{"formula": "BaAg3Si", "sg": "P4/nmm", "xc": "r²SCAN", "bulk modulus [GPa]": 62}
{"formula": "SiTeS", "sg": "No. 14", "xc": "r2SCAN+rVV10", "bulk modulus [GPa]": 18}
{"formula": "Zn3Fe5", "sg": "No. 65", "xc": "r²SCAN", "bulk modulus [GPa]": 144}
{"formula": "Sr3B6O11F2", "sg": "No. 4", "xc": "r²SCAN", "bulk modulus [GPa]": 92}
{"formula": "VPt8", "sg": "I4/mmm", "xc": "r²SCAN", "bulk modulus [GPa]": 272}
{"formula": "Ca2SrO3", "sg": "No. 164", "xc": "r²SCAN", "bulk modulus [GPa]": 108}
{"formula": "TiRh15Ni8O32", "sg": "No. 8", "xc": "r2SCAN+U", "bulk modulus [GPa]": 187}
{"formula": "ScF3", "sg": "No. 191", "experimental value": "ScF3 (Pm-3m): bulk modulus 61 GPa (290 K, neutron powder diffraction)", "xc": "r2SCAN+rVV10", "bulk modulus [GPa]": 73}
{"formula": "Al16Ti16Hf15Ca", "sg": "No. 164", "xc": "r²SCAN", "bulk modulus [GPa]": 108}
{"formula": "Y3H2", "sg": "No. 194", "xc": "r2SCAN+rVV10", "bulk modulus [GPa]": 56}
{"formula": "OsTa8", "sg": "No. 139", "xc": "r²SCAN", "bulk modulus [GPa]": 224}
{"formula": "CuBi2CsS4", "sg": "No. 36", "xc": "r2SCAN+rVV10", "bulk modulus [GPa]": 31}